Simulation summary

Q: What does PBEsol+D3(BJ) give for rhombohedral copper(II) selenide (R3m, No. 160)?
A: The cell volume per atom is 18.9 A^3/atom.
Experimentally, CuSe (P63/mmc) has a volume of 19.31 Å³/atom (diffraction).

Q: What does PET-MAD-S 1.6+D3(BJ) (machine-learned potential) give for monoclinic Mg6Zn3HgS2Te8 (Cm, No. 8) ((100) plane strained biaxially by +2%)?
A: The cell volume per atom is 30.4 A^3/atom.

Task: estimate the SevenNet-l3i5 (machine-learned potential) result for Y4PtNi3 (I4/mmm).
Answer: cell volume per atom 20.2 A^3/atom

Q: What does PBEsol give for rhombohedral OsBi6O12 (R-3, No. 148)?
A: The cell volume per atom is 14.8 A^3/atom.

Task: estimate the optPBE-vdW result for orthorhombic IrCuZn6 (Pmm2, No. 25).
Answer: cell volume per atom 14.3 A^3/atom

Task: estimate the PET-OMAD-S (machine-learned potential) result for triclinic In2AlGaSe4 (P1, No. 1) ((010) plane strained biaxially by -0.8%).
Answer: cell volume per atom 25.5 A^3/atom

Q: What does PET-MAD-S 1.6 (machine-learned potential) give for trigonal Sc3As2Te (P-3m1, No. 164)?
A: The cell volume per atom is 22.2 A^3/atom.

Q: What does HSE06 give for argutite (germanium dioxide)?
A: The cell volume per atom is 9.3 A^3/atom.
In experiments on it, the volume is 9.23 Å³/atom (diffraction).

Q: What does PBEsol give for orthorhombic Co5Ga6 (Immm, No. 71)?
A: The cell volume per atom is 12.4 A^3/atom.

Q: What does mBEEF give for trigonal Hf6CO2 (P-31m, No. 162)?
A: The cell volume per atom is 15.1 A^3/atom.

Q: What does PBEsol give for rhombohedral Ge7STe6 (R-3m, No. 166)?
A: The cell volume per atom is 24.7 A^3/atom.

Task: estimate the rVV10 result for monoclinic SrGe3Te4 (Pm, No. 6).
Answer: cell volume per atom 31.5 A^3/atom

Q: What does PBEsol give for BePb5S4Te2 (P3m1)?
A: The cell volume per atom is 32.4 A^3/atom.

Q: What does r2SCAN give for Ta4Pd3Au (Pm)?
A: The cell volume per atom is 16.8 A^3/atom.

Q: What does SevenNet-l3i5 (machine-learned potential) give for Zr2Mo2CN3 (Imm2)?
A: The cell volume per atom is 11.8 A^3/atom.

Q: What does CHGNet 0.3.0 (machine-learned potential) give for rhombohedral Sc2NiAlO6 (R3, No. 146)?
A: The cell volume per atom is 10.5 A^3/atom.